DFT results

At the r2SCAN meta-GGA level, Al₃ScInN₅ in R3m (-2.4% strain applied along the [0001] axis) (remark: without LO-TO splitting) shows a maximum zone-center phonon frequency (no LO-TO splitting) of 852 cm^-1. At the r2SCAN meta-GGA level, CuAgHf in I4mm shows a volume per atom of 16.6 Å3/atom. At the DFT (PBEsol) level, MnFrBr₂Cl in Cmcm (remark: not the ground state) shows a volume per atom of 31.2 Å3/atom. At the PET-OMat-S (machine-learned potential) level, GaPt₂Ti₂Sb in I4̄2d shows a formation enthalpy of -0.84 eV/atom. At the DFT (PBEsol) level, PdTi₆Sb in Pm3̄ shows a N(E) within ~0.2 eV of EF of 0.978 states/eV per atom, a Voigt–Reuss–Hill shear modulus of 64.56 GPa, an E_VRH of 167.5 GPa, a C11 of 237.4 GPa, a C12 of 87.72 GPa and a C44 of 58.48 GPa. According to DFT (PBEsol), Mg₂Na₂AsSb in P4mm has a formation enthalpy of -0.55 eV/atom. At the AM05 level, In5Ga2As3Bi4 in R3m shows a formation enthalpy of -0.04 eV/atom. At the PET-OMat-S (machine-learned potential) level, TiTaInC in P63mc shows a Voigt–Reuss–Hill shear modulus of 93.94 GPa, an E_VRH of 230.6 GPa, a C11 of 264.5 GPa, a C12 of 73.73 GPa, a C13 of 84.08 GPa and a C33 of 256.0 GPa. According to TM, CuNiLaCa in Amm2 (uniaxial strain ∥ [001]: -4.5%, transverse dimensions constant) has a N(E) within ~0.2 eV of EF of 0.750 states/eV per atom and a Fermi-surface average of vF of 3.446 10⁵ m/s. According to PBEsol+SOC, BiCrO3 in R3c has a highest spin magnetic moment among all atomic sites of 2.642 μ_B and a maximum on-site orbital magnetic moment (absolute value) of 0.039 μ_B. In experiments on BiCrO3 (monoclinic distorted perovskite, C2/c), the ordered moment is 2.55 μB (powder, for Cr, neutron diffraction). At the N12 level, Co₂LuCaGe₂ in C2/m shows a N(E) within ~0.4 eV of EF of 0.821 states/eV per atom. According to r2SCAN meta-GGA, SnHg₂GeAsP₃ in P1 has a formation enthalpy of -0.01 eV/atom. According to DFT-LDA, Y3PBi2 in P-3m1 (remark: doubtful: it includes the strain energy of another functional's geometry) has a formation enthalpy of -1.19 eV/atom. At the DFT (PBEsol) level, Zn5S2SeTe2 in Cm (-1% biaxial strain in the (001) plane) shows a ΔE vs. the undeformed cell of 1.414 meV/atom and an average in-plane stress (tensile positive) of -0.991 GPa. According to PET-OMat-S (machine-learned potential), ordered Si₀.₃Ge₀.₇ in R3m ((0001) plane strained biaxially by +2%, remaining dimensions unchanged) has a frequency of the lowest Γ-point optical mode (negative values denote imaginary frequencies) of 48.49 cm^-1. At the DFT (PBEsol) level, SrBaF4 in R-3m shows a volume per atom of 17.6 Å3/atom.